Calculated properties

At the LAK level, indium antimonide-I shows a shear modulus of a randomly oriented polycrystal of 22.0 GPa, an isotropic modulus of elasticity E of 55.1 GPa, an aggregate Poisson's ratio of 0.253, an elastic stiffness constant C11 of 56.6 GPa, an elastic stiffness constant C12 of 27.4 GPa and an elastic stiffness constant C13 of 27.4 GPa. Experimentally, it has a shear modulus of 23 GPa (isotropic average), a Young's modulus of 61.9 GPa (zincblende, isotropic polycrystal average), a Poisson's ratio of 0.27 (sphalerite), a C11 of 67.2 GPa (single crystal, 298 K, adiabatic) and a C12 of 36.7 GPa (single crystal, 298 K, adiabatic). At the HSE06 hybrid DFT level, Cu12Sb4S13 tetrahedrite shows an a-axis length of 10.400 Å. Experiment gives it a = 10.327 Å (tetrahedrite, 298 K, X-ray diffraction). According to SCAN, Tl-2212 (Tl-2212) (remark: in its own antiferromagnetic order) has a net magnetization of 0.0 μ_B/atom. At the r²SCANh level, thulium(III) sulfide (Tm2S3) [Ia-3] shows an a-axis length of 12.479 Å. When it is measured, a = 12.449 Å (θ, Mn2O3 type). At the MS2 level, chromium monoboride (CrB) [Cmcm] shows a spin moment at the Cr site of 0.43 μ_B. At the vdW-DF3-opt2 level, cubic Laves phase ScIr2 shows an E_form of -0.7 eV/atom. In experiments on it, the formation enthalpy is -199 kJ/mol (by direct synthesis calorimetry). At the AM05 level, wurtzite indium nitride shows a B_0 of 133 GPa. When it is measured, the bulk modulus is 140 GPa (wurtzite, X-ray). At the optB86b-vdW level, Li2GeO3 [Cmc21] (remark: without LO-TO splitting) shows a maximum zone-center phonon frequency (no LO-TO splitting) of 782 cm⁻¹. According to PBE0, CsCl-type GdRh has a spin moment at the Gd site of 7.14 μ_B and a spin moment at the Rh site of 0.55 μ_B. According to vdW-DF-cx, BiMnO3 [C2/c] has a calculated band gap E_g of 0.0 eV. Experiment gives it a band gap of 0.9 eV (monoclinic distorted perovskite, powder, soft X-ray emission and absorption). At the rev-vdW-DF2 level, TlSe-type thallium indium ditelluride shows a V/N of 33 Å³ per atom. In experiments on TlInTe2 (I4/mcm), the volume is 32.38 Å³/atom (diffraction). According to SCAN, bixbyite scandium oxide has a shear modulus of a randomly oriented polycrystal of 87.0 GPa, an isotropic modulus of elasticity E of 226 GPa, an aggregate Poisson's ratio of 0.296, an elastic stiffness constant C11 of 291 GPa, an elastic stiffness constant C12 of 131 GPa and an elastic stiffness constant C13 of 131 GPa. In experiments on Sc2O3 (Ia-3), the shear modulus is 90.5 GPa (on a polycrystal), the Young's modulus is 220 GPa (cubic, 293 K) and the Poisson's ratio is 0.288 (polycrystal, 99.8% dense, ultrasonic pulse-echo). At the r²SCAN+rVV10, at 300 K with vibrations level, zinc blende aluminum antimonide shows a V/N of 29 Å³ per atom. When AlSb (F-43m) is measured, the volume is 28.86 Å³/atom (diffraction). At the revPBE level, Ca3ZrSi2O9 [P21/c] shows an E_form of -3.0 eV/atom. At the vdW-DF2 level, monoclinic ZrO2 [P21/c] shows an a-axis length of 5.270 Å, a lattice parameter b of 5.301 Å, a lattice parameter c of 5.482 Å and a unit-cell angle β of 99.23 °. In the lab, it shows a = 5.147, b = 5.205, c = 5.319 Å (powder XRD, on the paper's own axes). At the revPBE level, MgIn2S4 [Imma] shows an a-axis length of 7.777 Å, a lattice parameter b of 7.711 Å and a lattice parameter c of 10.901 Å. According to optB88-vdW, lithium zinc nitride (LiZnN) [F-43m] has an a-axis length of 4.907 Å. When LiZnN (F-43m) is measured, a = 4.877 Å (C1_b, ordered). According to PBE+U, Reuss's bound, as under hydrostatic pressure, palladium cobaltate delafossite has a B_0 of 195 GPa. When CoPdO2 (R-3m) is measured, the bulk modulus is 224 GPa (3-layer polytype, powder, high-pressure XRD to 10 GPa). At the DFT-LDA level, perovskite KCoF3 [Pm-3m] shows an elastic stiffness constant C33 of 178 GPa, an elastic stiffness constant C44 of 31.2 GPa and an elastic stiffness constant C66 of 31.2 GPa. According to vdW-DF3-opt2, rock salt lanthanum monotelluride [Fm-3m] has an E_form of -1.6 eV/atom. Experimentally, it has a formation enthalpy of -279.2 kJ/mol (298 K, Knudsen effusion mass spectrometry). According to vdW-DF2, 2-manganese tetraphosphide has a net magnetization of 0.0 μ_B/atom. At the DFT (PBEsol) level, CaZnOS [P63mc] shows an E_form of -1.9 eV/atom. According to PBE+D3, MgCu2-type ScNi2 has an E_form of -0.6 eV/atom. In experiments on ScNi2 (Fd-3m), the formation enthalpy is -129 kJ/mol (powder, direct synthesis calorimetry). According to HSE06 hybrid DFT, EuCdGeSe4 [Ama2] (remark: in its own antiferromagnetic order) has a net magnetization of 0.0 μ_B/atom. According to optB86b-vdW, KYbSiS4 [P21] has an E_form of -1.3 eV/atom. According to vdW-DF2, lanthanum calcium oxyborate (Ca4LaO(BO3)3) [Cm] has a V/N of 14 Å³ per atom. Experiment gives Ca4LaO(BO3)3 (Cm) a volume of 13.01 Å³/atom (diffraction). At the DFT-LDA level, A15 Mo3Ga shows a V/N of 15 Å³ per atom. Measurements on it find a volume of 15.05 Å³/atom (2 K, diffraction). According to r²SCANh, Tl2SeO4 [Pnma] has an a-axis length of 8.045 Å, a lattice parameter b of 5.863 Å and a lattice parameter c of 11.273 Å. Experiment gives Tl2SeO4 (Pnma) a = 7.939, b = 6.084, c = 10.965 Å (diffraction, on the paper's own axes). At the PBE+D3 level, hcp thulium [P63/mmc] shows a longitudinal wave velocity v_l of 3.08 km/s, a shear wave velocity of 1.85 km/s and a θ_Debye of 198 K. Measurements on it find a longitudinal speed of sound of 3.02 km/s, a transverse speed of sound of 1.77 km/s and a Debye temperature of 200 K (0 K, from elastic constants). According to rVV10, magnesium aluminate spinel [Fd-3m] has an E_form of -3.2 eV/atom. As measured, MgAl2O4 (Fd-3m) has a formation enthalpy of -549.5 kcal/mol (spinel, 298.15 K, activity-corrected Al-Mg melt equilibrium). At the RPBE level, K3Cu3Th2S7 [Cmcm] shows a V/N of 26 Å³ per atom. Measurements on K3Cu3Th2S7 (Pbcn) find a volume of 23.32 Å³/atom (273 K, diffraction). At the DFT-LDA level, yttrium gallium garnet (Y3Ga5O12) [Ia-3d] shows an elastic stiffness constant C33 of 298 GPa, an elastic stiffness constant C44 of 92.8 GPa and an elastic stiffness constant C66 of 92.8 GPa. As measured, Y3Ga5O12 (Ia-3d) has a C44 of 95.52 GPa (garnet, single crystal).